Calculated properties

Within PBE, Sr$_{2}$TiSnO$_{6}$ in No. 83 is found to have a calculated band gap of 2.36 eV.

Within PET-OMat-S (machine-learned potential), BNbC$_{2}$ in No. 156 is found to have a lowest optical phonon at the zone centre (negative if imaginary) of -250.2 cm⁻¹.

GeSi$_{2}$N$_{4}$ in No. 9 was studied in HSE06@PBE, where its calculated band gap equals 4.96 eV.

Ni$_{4}$PbMn$_{3}$O$_{12}$ in No. 204 was studied in r²SCAN, where its net magnetic moment equals 0.75 μB/atom.

Within MACE-MPA-0 (machine-learned potential), TiPt$_{2}$Al$_{3}$ in No. 164 is found to have a lowest optical phonon at the zone centre (negative if imaginary) of 43.44 cm⁻¹.

Within PBEsol, InGa$_{3}$Al$_{2}$As$_{6}$ in No. 8 is found to have a volume of 23.6 Å³/atom.

Within MACE-MPA-0 (machine-learned potential), normal spinel magnesium orthostannate is found to have a bulk modulus of 148 GPa.

anatase titanium(IV) oxide in No. 141 was studied in PBE, where its mean electron effective mass equals 0.60 m_e. In experiments on it, the electron mass is 1 m_e (anatase, single crystal).

ZrMoC2 in P4/mmm was studied in r²SCAN, where its density equals 7.572 g/cm³, its mean distance to the nearest neighbour equals 2.245 Å, its lattice constant a equals 3.212 Å, its lattice constant c equals 4.491 Å and its mean distance from the Zr site to its 6 nearest neighbours equals 2.262 Å.

Within rev-vdW-DF2, CdAl2SnO6 in P-3m1 (-0.75% biaxial strain in the (0001) plane) is found to have a volume of 11.8 Å³/atom.

Within PET-OMAD-S (machine-learned potential), MoNbN$_{2}$ in No. 187 is found to have a lowest optical phonon at the zone centre (negative if imaginary) of 175.8 cm⁻¹.

WHfS$_{3}$Te in No. 156 (P = 2 GPa) was studied in r2SCAN+rVV10, where its density of states within about 0.2 eV of the Fermi level equals 0.378 states/eV per atom.

Within PBE, Al$_{2}$Ga$_{2}$P$_{3}$As in No. 6 (P = 0.5 GPa) (remark: doubtful: the k-points may have missed a band edge, or a crossing of bands) is found to have a calculated band gap of 1.24 eV.

Within PBE, CePbAl$_{2}$O$_{6}$ in No. 155 ((0001) in-plane biaxial strain of -2.4%) is found to have a strain normal to the (0001) plane of 1.319 %.

A sheet of As$_{4}$P$_{3}$Br$_{3}$ (uniaxial Δa/a$_{0}$ = +2.4%, with a the shortest lattice vector) was studied in HSE06@PBE (remark: doubtful), where its electron affinity equals 4.43 eV.

TaBiO4 in Cmcm was studied in PET-MAD-S 1.6 (machine-learned potential), where its volume equals 14.0 Å³/atom. Experimentally, TaBiO4 (Pnna) has a volume of 13.72 Å³/atom (diffraction).

A sheet of VS$_{2}$ (vanadium(IV) sulfide) (uniaxial Δa/a$_{0}$ = +1.5%, with a the shortest lattice vector) was studied in WC, where its net magnetic moment equals 0.28 μB/atom.

Pb$_{2}$SSe in No. 129 was studied in r2SCAN+rVV10, where its volume equals 27.6 Å³/atom.

Within MACE-MPA-0 (machine-learned potential), willemite-II Si3N4 in I-43d (-2.4% uniaxial strain along [111]) is found to have an energy relative to the unstrained cell of 9.136 meV/atom and a uniaxial stress, positive in tension of -12.63 GPa.

Within PBEsol, C49-titanium disilicide (-1.5% [010] uniaxial strain) is found to have a density of states within about 0.2 eV of the Fermi level of 0.261 states/eV per atom, an energy relative to the unstrained cell of 2.026 meV/atom and a uniaxial stress, positive in tension of -2.998 GPa.

Within Stillinger-Weber (force field), Cd$_{4}$HgS$_{2}$Te$_{3}$ in No. 8 ((100) biaxial strain, ε$_{∥}$ = +2%, ε$_{⊥}$ = 0) is found to have an energy relative to the unstrained cell of 8.441 meV/atom and a mean in-plane stress, positive in tension of 2.171 GPa.

Within LDA, InAl$_{3}$O$_{6}$ in No. 146 (lattice parameters set to InGa$_{3}$O$_{6}$ values) is found to have a mean electron effective mass of 0.31 m_e.

Zn2SeTe in R-3m was studied in MACE-MPA-0 (machine-learned potential), where its volume equals 21.5 Å³/atom.

LiBiO$_{3}$ (lithium bismuthate) in No. 167 was studied in SevenNet-0 (machine-learned potential) (remark: without LO-TO splitting), where its highest zone-center phonon frequency equals 573 cm-1.

InGaS$_{2}$ in No. 187 (P = 1 GPa) was studied in PBE+D3(BJ), where its change in volume equals -2.985 %.

Hf2SSe2Te in P3m1 (P3m1 order with 30% unlike pairs) was studied in PBE+D3(BJ), where its density of states within about 0.4 eV of the Fermi level equals 0.180 states/eV per atom and its energy relative to the P3m1 order with 20% unlike pairs equals -2.671 meV/atom.

CdZnS2 in P3m1 (+1.5% biaxial strain in the (0001) plane) was studied in PBEsol, where its hole mass (harmonic mean over directions) equals 0.365 m_e.

YNi$_{4}$B in No. 191 (-1.5% [11$\bar{2}$0] uniaxial strain) was studied in PBEsol, where its lattice constant a equals 4.910 Å, its lattice constant c equals 6.900 Å, its density equals 7.785 g/cm³, its mean distance to the nearest neighbour equals 2.223 Å, its shortest distance from Y to its first shell of neighbours equals 2.805 Å and its longest distance from Y to its first shell of neighbours equals 3.450 Å.

Within PBEsol, epsilon-Ag$_{3}$Sn ((001) in-plane biaxial strain of -0.8%) is found to have a longest distance from Ag to its first shell of neighbours of 3.020 Å.

Within r²SCAN, TaNb$_{3}$V$_{4}$O$_{20}$ in No. 6 is found to have a largest spin moment on one atom of 0.000 μB.

A sheet of W$_{3}$Se$_{5}$S was studied in PBE (remark: doubtful), where its ionization energy equals 5.29 eV.

Within PBEsol, LuBiAl$_{2}$O$_{6}$ in No. 123 (remark: doubtful) is found to have a hole mass (harmonic mean over directions) of 1.001 m_e.